First-principles data

Task: estimate the DFT (PBEsol) result for Co3Al4 (space group C2/m).
Answer: density 5.441 g/cm³, mean distance to the nearest neighbour 2.395 Å, lattice constant a 10.40 Å, lattice constant b 2.754 Å, lattice constant c 6.356 Å and β of the conventional cell 107.3 °

Q: What does DFT (PBEsol) give for Sr2CoTeO6 (space group I4/m)?
A: The density is 6.153 g/cm³, the mean distance to the nearest neighbour is 2.084 Å, the lattice constant a is 5.549 Å, the lattice constant c is 8.024 Å and the mean distance from the Co site to its 6 nearest neighbours is 2.045 Å.

Measurements on NiCl2 (R-3m) find a density of 3.51 g/cm³ (298 K).
Q: What does rev-vdW-DF2 give for NiCl2 (space group Fm-3m)?
A: The density is 3.902 g/cm³, the mean distance to the nearest neighbour is 2.616 Å, the lattice constant a is 6.042 Å and the shortest distance from Ni to another atom is 2.616 Å.

Q: What does rev-vdW-DF2 give for ReSeTe (space group P-6m2)?
A: The density is 9.544 g/cm³, the mean distance to the nearest neighbour is 2.621 Å, the lattice constant a is 3.463 Å, the lattice constant c is 13.16 Å and the mean distance from the Re site to its 6 nearest neighbours is 2.621 Å.

Q: What does DFT-LDA give for ZrReB4 (space group P-6m2)?
A: The density is 9.239 g/cm³, the mean distance to the nearest neighbour is 1.940 Å, the lattice constant a is 3.023 Å, the lattice constant c is 14.57 Å and the mean distance from the Zr site to its 10 nearest neighbours is 2.492 Å.

Task: estimate the DFT (PBE) result for Hf2CrN3 (space group P-3m1).
Answer: density 11.58 g/cm³, mean distance to the nearest neighbour 2.195 Å, lattice constant a 3.153 Å, lattice constant c 15.02 Å and mean distance from the Cr site to its 6 nearest neighbours 2.141 Å

Task: estimate the DFT (r2SCAN) result for WO (space group Pm-3m).
Answer: density 14.27 g/cm³, mean distance to the nearest neighbour 2.058 Å, lattice constant a 4.116 Å and mean distance from the W site to its 4 nearest neighbours 2.058 Å

Task: estimate the DFT (PBEsol) result for Mg10LiPb (space group P-62m).
Answer: density 2.794 g/cm³, mean distance to the nearest neighbour 3.145 Å, lattice constant a 5.501 Å, lattice constant c 10.37 Å and mean distance from the Li site to its 12 nearest neighbours 3.156 Å

Task: estimate the DFT (PBE) result for CoAg (space group R-3m).
Answer: density 9.505 g/cm³, mean distance to the nearest neighbour 2.715 Å, lattice constant a 2.715 Å, lattice constant c 13.69 Å and shortest distance from Ag to another atom 2.715 Å

Task: estimate the DFT (PBEsol) result for Ga3AsSb2 (space group Cc) (Cc-ordered).
Answer: density 5.494 g/cm³, mean distance to the nearest neighbour 2.528 Å, lattice constant a 7.308 Å, lattice constant b 12.67 Å, lattice constant c 7.302 Å and β of the conventional cell 109.3 °

Q: What does DFT (PBEsol) give for TiCoNi2Ge4 (space group Pm)?
A: The density is 7.738 g/cm³, the mean distance to the nearest neighbour is 2.393 Å, the lattice constant c is 5.518 Å, the β of the conventional cell is 90.90 ° and the mean distance from the Ge site to its first shell of neighbours is 2.662 Å.

Task: estimate the DFT (PBEsol) result for SrCaMg4Sb4 (space group P2/m).
Answer: density 4.120 g/cm³, mean distance to the nearest neighbour 2.929 Å, lattice constant b 4.673 Å, lattice constant c 8.075 Å, β of the conventional cell 90.09 ° and mean distance from the Ca site to its 6 nearest neighbours 3.263 Å

As measured, CoPt (phase not stated) has a density of 15.7 g/cm³ (X-ray density).
Q: What does DFT (PBEsol) give for fct CoPt (alternating spin-up and spin-down (110) planes)?
A: The density is 16.82 g/cm³ and the mean distance to the nearest neighbour is 2.589 Å.

Q: What does DFT (PBEsol) give for TaRu2Co3 (space group P3m1)?
A: The density is 12.25 g/cm³, the mean distance to the nearest neighbour is 2.502 Å, the lattice constant a is 2.665 Å, the lattice constant c is 12.34 Å and the mean distance from the Ta site to its 12 nearest neighbours is 2.705 Å.

Experimentally, LuOF (R-3m) has a = 3.718, c = 18.52 Å (rhombohedral, hexagonal axes).
Q: What does DFT (PBEsol) give for LuOF (space group R-3m)?
A: The density is 9.424 g/cm³, the mean distance to the nearest neighbour is 2.269 Å, the lattice constant a is 3.716 Å, the lattice constant c is 18.56 Å and the mean distance from the Lu site to its 8 nearest neighbours is 2.300 Å.

Task: estimate the DFT (PBEsol) result for RuFeSi4 (space group R-3m).
Answer: density 5.454 g/cm³, mean distance to the nearest neighbour 2.317 Å, lattice constant a 3.691 Å, lattice constant c 20.84 Å and mean distance from the Fe site to its 8 nearest neighbours 2.305 Å

Task: estimate the DFT (PBE) result for MoMnHgAl9 (space group P-6m2).
Answer: density 4.840 g/cm³, mean distance to the nearest neighbour 2.613 Å, lattice constant a 8.661 Å, lattice constant c 3.139 Å and mean distance from the Hg site to its 14 nearest neighbours 3.250 Å

When Sr2ZnN2 (I4/mmm) is measured, a = 3.857, c = 12.935 Å (diffraction).
Q: What does DFT (PBEsol) give for Sr2ZnN2 (space group I4/mmm)?
A: The density is 4.794 g/cm³, the mean distance to the nearest neighbour is 2.102 Å, the lattice constant a is 3.826 Å, the lattice constant c is 12.71 Å and the mean distance from the Sr site to its 5 nearest neighbours is 2.673 Å.

Task: estimate the DFT (PBE) result for Ba3ZnP2Te (space group P4/mmm).
Answer: density 4.315 g/cm³, mean distance to the nearest neighbour 2.882 Å, lattice constant a 4.786 Å, lattice constant c 11.20 Å and mean distance from the Te site to its 6 nearest neighbours 3.380 Å

Task: estimate the DFT-LDA result for ZnMnSeTe (space group R-3m) (spins alternating (0001) planes).
Answer: density 7.082 g/cm³ and mean distance to the nearest neighbour 2.604 Å

Q: What does DFT (PBEsol) give for In2GaAlS6 (space group P-6m2)?
A: The density is 4.175 g/cm³, the mean distance to the nearest neighbour is 2.429 Å, the lattice constant a is 3.947 Å, the lattice constant c is 15.29 Å and the mean distance from the S site to its first shell of neighbours is 2.465 Å.

Q: What does DFT (PBE) give for NbTiGeSi3 (space group C2)?
A: The density is 5.528 g/cm³, the mean distance to the nearest neighbour is 2.577 Å, the lattice constant a is 4.871 Å, the lattice constant b is 8.428 Å, the lattice constant c is 4.988 Å and the β of the conventional cell is 119.1 °.

Q: What does DFT (PBEsol) give for Pb3CGe2 (space group P3m1)?
A: The density is 7.925 g/cm³, the mean distance to the nearest neighbour is 2.518 Å, the lattice constant a is 4.213 Å, the lattice constant c is 10.62 Å and the mean distance from the Pb site to its first shell of neighbours is 2.589 Å.

Q: What does DFT (PBEsol) give for Cd6S5Se (space group P3m1)?
A: The density is 4.986 g/cm³, the mean distance to the nearest neighbour is 2.534 Å, the lattice constant a is 4.156 Å, the lattice constant c is 20.35 Å and the mean distance from the Cd site to its 4 nearest neighbours is 2.545 Å.

In experiments on MgAg (beta', Pm-3m), the density is 6.089 g/cm³ (single crystal, 150 K).
Q: What does DFT (r2SCAN) give for MgAg (space group Cmcm)?
A: The density is 5.884 g/cm³, the mean distance to the nearest neighbour is 2.823 Å, the lattice constant a is 3.007 Å, the lattice constant b is 10.79 Å, the lattice constant c is 4.599 Å and the mean distance from the Mg site to its 7 nearest neighbours is 2.912 Å.

Task: estimate the DFT (PBEsol) result for Pb2SbVO6 (space group Amm2).
Answer: density 8.791 g/cm³, mean distance to the nearest neighbour 2.063 Å, lattice constant a 8.075 Å, lattice constant b 5.625 Å, lattice constant c 5.682 Å and mean distance from the V site to its 4 nearest neighbours 1.956 Å

When ZrAs2 (Pnma) is measured, a = 6.801, b = 3.688, c = 9.033 Å (orthorhombic PbCl2-type, Pnma setting, quoted from earlier crystallographic work, on the paper's own axes).
Task: estimate the DFT (PBEsol) result for ZrAs2 (space group Pnma).
Answer: density 7.150 g/cm³, mean distance to the nearest neighbour 2.711 Å, lattice constant a 6.769 Å, lattice constant b 3.668 Å, lattice constant c 9.020 Å and mean distance from the As site to its first shell of neighbours 2.790 Å

Measurements on MnNi (Pm-3m) find a = 2.97 Å (β, cubic, powder, precipitate isolated from aged Fe-Ni-Mn martensite, X-ray diffraction).
Q: What does DFT (PBEsol) give for B2 MnNi (space group Pm-3m)?
A: The density is 7.991 g/cm³, the mean distance to the nearest neighbour is 2.485 Å, the lattice constant a is 2.869 Å and the mean distance from the Mn site to its 8 nearest neighbours is 2.485 Å.

Task: estimate the DFT (PBE) result for ordered Si0.5Sn0.5 (space group Pmm2).
Answer: density 4.379 g/cm³, mean distance to the nearest neighbour 2.582 Å, lattice constant a 4.259 Å, lattice constant b 4.298 Å, lattice constant c 12.16 Å and mean distance from the Sn site to its 4 nearest neighbours 2.670 Å

Task: estimate the DFT (r2SCAN) result for Cd2STe (space group P3m1) (P3m1 order with 38% unlike pairs).
Answer: density 5.299 g/cm³, mean distance to the nearest neighbour 2.634 Å, lattice constant a 4.397 Å and lattice constant c 28.78 Å

Task: estimate the DFT (PBEsol) result for Ca3NF3 (space group Pm-3m).
Answer: density 2.953 g/cm³, mean distance to the nearest neighbour 2.378 Å, lattice constant a 4.755 Å and mean distance from the Ca site to its 6 nearest neighbours 2.378 Å

Q: What does rev-vdW-DF2 give for WNbTe4 (space group P-6m2)?
A: The density is 8.380 g/cm³, the mean distance to the nearest neighbour is 2.770 Å, the lattice constant a is 3.601 Å, the lattice constant c is 13.89 Å and the mean distance from the Nb site to its 6 nearest neighbours is 2.793 Å.